{"compound": "La8Te", "space_group": "P-62m", "system": "+3% shear strain between [11-20] and [1-100]", "method": "PET-MAD-S 1.6 (machine-learned potential)", "energy difference ΔE with respect to the unstrained lattice [meV atom⁻¹]": -0.732, "σ_shear [GPa]": 0.383}
{"compound": "ordered Cd0.5Zn0.5Te", "space_group": "P3m1", "method": "MACE-MPA-0+D3(BJ) (machine-learned potential)", "minimum optical phonon frequency ω_min at the Γ point (imaginary modes negative) [cm⁻¹]": 30.38}
{"compound": "CuMnO2", "space_group": "P4/mmm", "system": "at 3 GPa", "method": "PBE", "volumetric strain [%]": -3.147}
{"compound": "Au2ZnSnTe4", "space_group": "I-42m", "method": "RPBE", "D(E) averaged from about 0.2 eV below to about 0.2 eV above EF [states/eV per atom]": 0.191}
{"compound": "delta′-niobium nitride", "space_group": "P63/mmc", "measured": "volume 10.55 Å³/atom (diffraction)", "method": "PBE", "average volume per atom [Å³/atom]": 11}
{"compound": "TiTa8AlC6", "space_group": "P-6m2", "method": "LDA", "remark": "doubtful: it includes the strain energy of another functional's geometry", "heat of formation [eV per atom]": -0.6}
{"compound": "TaSi5C3Ge3", "space_group": "P3m1", "method": "rev-vdW-DF2", "average volume per atom [Å³/atom]": 15}
{"compound": "ordered In0.6Ga0.4P", "space_group": "R3m", "method": "PBEsol", "minimum optical phonon frequency ω_min at the Γ point (imaginary modes negative) [cm⁻¹]": 40.85}